First-principles data

crystal, symmetry, system, theory, remark, result, expt.
Cd2 S1 Se1, "R3m, No. 160", "(11-20) surface, film thickness 6.3 Å", MACE-MPA-0 (machine-learned potential), -, surface energy per unit area 0.31 J/m², -
Pd1 Pt1 Si1, "P-62m, No. 189", "(10-10) surface, film thickness 11.1 Å", DFT (PBEsol), -, work function Φ 4.95 eV, -
Ca2 Cl2 Cu1 O2, "I4/mmm, No. 139", "(100) surface, film thickness 3.8 Å", AM05, -, calculated band gap 0.00 eV, "bulk Ca2 Cl2 Cu1 O2 (I4/mmm): band gap = 2.0 eV (single crystal, 77 K, scanning tunnelling spectroscopy)"
Ga6 S2 Se3 Te1, -, isolated sheet, MACE-MPA-0+D3(BJ) (machine-learned potential), -, formation energy per atom -0.53 eV per atom, -
C54 TiSi2, -, "(001) surface, film thickness 8.4 Å", DFT-LDA, -, work function Φ 3.96 eV, TiSi2 (Fddd): work function = 4 eV
cubic GeTe, -, -, r2SCAN meta-GGA, -, cell volume per atom 26.5 Å³/atom, volume = 27.16 Å³/atom (diffraction)
Ga1 In1 N2, "P-4m2, No. 115", "point defect V_In^×, 32-atom supercell", HSE06@PBE, -, M_tot per cell 3 μ_B; maximum atom-resolved spin moment 0.230 μ_B, -
Nb1 P2 Ta1, "Imm2, No. 44", "(100) surface, film thickness 10.0 Å", HSE03, -, work function Φ 4.84 eV, -
Li1 Na1 Nb1 S6 Ta1, "R3, No. 146", -, HSE06 hybrid DFT, -, calculated band gap 1.98 eV, -
Ga1 Ni6 Si1, "P4/mmm, No. 123", "point defect Pt_Ni (next to 8 Ni and 4 Si), with 16.7% platinum", DFT (PBE), doubtful, DOS within ~0.4 eV of E_F 0.692 states/eV per atom; spin polarization around the Fermi energy -21.79 %, -
Al1 N4 Sc3, "I4/mmm, No. 139", "point defect Sc_Al^×, 32-atom supercell", r2SCAN meta-GGA, -, calculated widest band gap in the vicinity of the Fermi level 0.592 eV; calculated HOMO-LUMO gap 0.592 eV, -
Co1 Ni1 Pd2 Si8, "Pmmm, No. 47", -, r2SCAN meta-GGA, -, average distance from Pd to its 8 nearest neighbors 2.477 Å, -